With GGA-PBEsol, we obtain for the (010) surface of Si2GeSn [Cm] (10.3 Å film) a surface energy γ of 0.73 J/m². Calculations on a freestanding sheet of ordered In0.5Ga0.5Se [P-3m1] (1 ML) with HSE06@PBE yield a calculated smallest valence-to-conduction band gap at the same k-point of 2.425 eV. With GGA-PBEsol, we obtain for O substituting for C in NbMoCN [P3m1] (1 in 9) an a of 2.899 Å, a unit-cell parameter c of 5.746 Å, an avg. dopant–NN distance (6 neighbors) of 2.243 Å and a ΔV/V (per-atom volumes) of -0.258 %. Calculations on 2H-ZnS with r²SCAN yield a volume of 19.6 Å3/atom. As measured, it has a volume of 19.81 Å³/atom (diffraction). Calculations on the Pb_Li defect (3-fold site) in Li8SnO6 [R-3] (doped with 12.5% lead) with GGA-PBEsol yield an a of 5.769 Å, a unit-cell parameter c of 16.70 Å, an avg. dopant–NN distance (3 neighbors) of 2.330 Å and a ΔV/V (per-atom volumes) of 22.52 %. With GGA-PBE, we obtain for a (100)-oriented surface of WGeSi [I4mm] (slab thickness = 6.6 Å) a work function of 4.85 eV. With HSE, we obtain for the neutral Si_Ge defect in ordered Ge0.25Si0.75 [P3m1] (supercell of 36 atoms) (remark: doubtful: the step to a band edge, which was taken from another method's bands, may not hold here) a calculated widest band gap in the vicinity of the Fermi level of 1.126 eV and a calculated E_LUMO − E_HOMO of 1.126 eV. With PBE+D3(BJ), we obtain for the neutral v_S defect in 1T-TiS2 [P-3m1] (supercell of 27 atoms) (remark: doubtful) a N(E) within ~0.4 eV of E_F of 0.346 states/eV per atom.